Simulation summary

Formula; Symmetry; Theory; Result; experiment
LaTaO4; P21, No. 4; DFT-r2SCAN; "ion-clamped dielectric constant 4.71; lowest Γ-point optical vibrational wavenumber 50 cm^-1; max. Gamma-point phonon frequency (incl. LO/TO splitting) 885 cm^-1; mean polar phonon frequency 109 cm^-1"; LaTaO4 (monoclinic P21/c): electronic permittivity 4.63 (ceramic, 300 K, infrared reflectivity fit)
CuAlS2; Pna21, No. 33; r²SCAN+rVV10; heat of formation -1.0 eV/atom; -
cubic inverse perovskite Ca3SiO; -; DFT-PBEsol; "calculated density 2.70 g cm⁻³; decomposition energy (negative if stable) -30 meV atom⁻¹; electronic DOS g(EF) 0.01 per eV per atom"; -
CaScAlSiO6; P21/c; DFT-r2SCAN; heat of formation -3.4 eV/atom; -